Task: estimate the GGA-PBEsol result for PtYP (P-6m2).
Answer: volume 18.5 Å³ per atom

Q: What does PET-OMAD-S (machine-learned potential) give for AuPt5 (P4/mmm)?
A: The volume is 15.3 Å³ per atom.

Q: What does PET-OMAD-S (machine-learned potential) give for HgAgRbTe2 (C2/m)?
A: The volume is 34.0 Å³ per atom.

Task: estimate the GGA-PBEsol result for MnCO3 (P2/c) (remark: not the ground state).
Answer: volume 10.5 Å³ per atom
As measured, MnCO3 (R-3c) has a volume of 10.32 Å³/atom (diffraction).

Task: estimate the GGA-PBEsol result for Sn12Ag2SrBa (I4/mmm).
Answer: volume 29.2 Å³ per atom

Q: What does PET-OMat-S (machine-learned potential) give for PdNi3Y4Si2 (Cm)?
A: The volume is 18.6 Å³ per atom.

Q: What does r²SCAN give for Ga4Al2AsSb5 (Cm)?
A: The volume is 28.1 Å³ per atom.

Q: What does rev-vdW-DF2 give for Ca3Sn5GeP6 (Cm)?
A: The volume is 24.1 Å³ per atom.